Calculated properties

- Zr3V2CN4 (#156): DFT-r2SCAN (remark: doubtful: it includes the strain energy of another functional's geometry) E_f -1.07 eV/atom
- V2PdSi2 (#71): DFT-r2SCAN mean density of states in a window of roughly ±0.2 eV centred on E_F 0.585 states/eV per atom
- CaSF (#12), using the BaSF cell parameters: DFT-HSE06 calculated VBM–CBM gap 2.65 eV
- ThCr2Si2-type LaCo2P2, at 2 gigapascals: DFT-r2SCAN length of lattice vector a 3.791 Å, unit-cell parameter c 10.91 Å, density ρ 6.750 g cm⁻³, mean nearest-neighbor separation 2.382 Å, minimum first-shell distance around P 2.194 Å, longest P–X distance (X = first-shell neighbor) 2.194 Å [measured: LaCo2P2 (tetragonal layered ThCr2Si2-type, I4/mmm) at ambient pressure: a = 3.814, c = 11.041 Å (powder, diffraction)]